{"compound": "Mg2SSe", "space_group": "P3m1", "method": "DFT-PBEsol", "remark": "doubtful: it includes the strain energy of another functional's geometry", "formation energy per atom [eV per atom]": -1.31}
{"compound": "Sn4Ag3Pt", "space_group": "#10", "method": "rVV10", "density of states N(E) averaged over approximately EF ± 0.2 eV [states/eV per atom]": 0.369}
{"compound": "wurtzite aluminum antimonide", "method": "DFT-PBE", "second-order elastic constant C33 [GPa]": 104.5, "second-order elastic constant C44 [GPa]": 23.02}
{"compound": "Rb2PtSi2", "space_group": "P-3m1", "method": "DFT-PBE", "atomic volume [Å3/atom]": 41.7}
{"compound": "ordered Hf0.2Ti0.8Se2", "space_group": "#164", "system": "+1.5% (0001) biaxial strain", "method": "LDA (VWN)", "density of states N(E) averaged over approximately EF ± 0.4 eV [states/eV per atom]": 0.313}
{"compound": "AlBCO", "system": "2D form", "method": "SevenNet-l3i5 (machine-learned potential)", "remark": "without LO-TO splitting", "highest-frequency Γ mode without LO–TO splitting [cm⁻¹]": 1093}
{"compound": "SiO2 (silicon dioxide)", "space_group": "#33", "system": "[010] axis strained uniaxially by +2.4%", "lab value": "unstrained SiO2 (P42/mnm): optical gap 8.75 eV (single crystal, 290 K, optical absorption threshold)", "method": "HSE06@PBE", "calculated direct gap Eg,dir [eV]": 7.471}
{"compound": "GaAl3P3As", "space_group": "Cm", "method": "HSE06@PBE", "calculated direct gap Eg,dir [eV]": 2.436}
{"compound": "TaPb2ScO6", "space_group": "#38", "system": "+1% (001) biaxial strain", "lab value": "unstrained TaPb2ScO6 (Fm-3m): highest zone-centre phonon 823 cm⁻¹ (single crystal, Raman scattering)", "method": "DFT-PBE", "remark": "without LO-TO splitting", "highest-frequency Γ mode without LO–TO splitting [cm⁻¹]": 696}
{"compound": "ordered SrZr0.5Ti0.5O3", "space_group": "#87", "system": "+3.6% shear, axes [100] and [001]", "method": "DFT-PBEsol", "conduction-band effective mass [mₑ]": 0.72}
{"compound": "CoLi5OF5", "space_group": "#65", "method": "PBE+U", "atomic volume [Å3/atom]": 8.8}
{"compound": "V2NiPb2O8", "space_group": "#11", "method": "PBE+U", "atomic volume [Å3/atom]": 15.5}
{"compound": "MnVAsBi", "space_group": "#156", "method": "SevenNet-l3i5 (machine-learned potential)", "softest optical mode frequency at q = 0 (negative if unstable) [cm⁻¹]": 92.42}
{"compound": "ordered In0.2Ga0.6Al0.2P", "space_group": "#160", "method": "DFT-PBE", "conduction-band effective mass [mₑ]": 0.12}
{"compound": "SnHgLa2O6", "space_group": "#148", "method": "DFT-PBE", "atomic volume [Å3/atom]": 15.5}
{"compound": "ordered CdHf0.5Zr0.5O3", "space_group": "#225", "method": "DFT-PBE", "remark": "doubtful: it includes the strain energy of another functional's geometry", "formation energy per atom [eV per atom]": -2.22}